Calculated properties

## K2NpS4 (space group I4/mmm)
r²SCAN+rVV10 results
V/N: 29.1 Å3/atom

## LaYMg2Ag4 (space group R-3m)
r2SCAN meta-GGA results
V/N: 22.6 Å3/atom

## TaNb$_{4}$Al (space group No. 12)
r2SCAN meta-GGA results
V/N: 17.8 Å3/atom

## ErPdGe (space group No. 44)
r2SCAN meta-GGA results
V/N: 18.9 Å3/atom

## quadruple perovskite TmCu3Fe4O12
r²SCAN+U results
V/N: 9.9 Å3/atom
measured: volume 9.69 Å³/atom (100 K, diffraction)

## ScHf$_{5}$Fe$_{6}$ (space group No. 71)
r2SCAN meta-GGA results
V/N: 15.1 Å3/atom

## Co$_{3}$MnSe$_{4}$ (space group No. 215)
r2SCAN meta-GGA results
V/N: 21.4 Å3/atom

## BaSrAgAu (space group No. 38)
r2SCAN meta-GGA results
V/N: 32.7 Å3/atom

## YMg$_{11}$Cu (space group No. 12)
r2SCAN meta-GGA results
V/N: 22.1 Å3/atom

## ScIrIn5 (space group P4/mmm)
r2SCAN meta-GGA results
V/N: 21.9 Å3/atom

## KAlP (space group No. 12)
r2SCAN meta-GGA results
V/N: 24.0 Å3/atom

## C2H6N4O (space group P21/c)
r²SCAN+rVV10 results
V/N: 8.6 Å3/atom
measured: volume 9.18 Å³/atom (diffraction)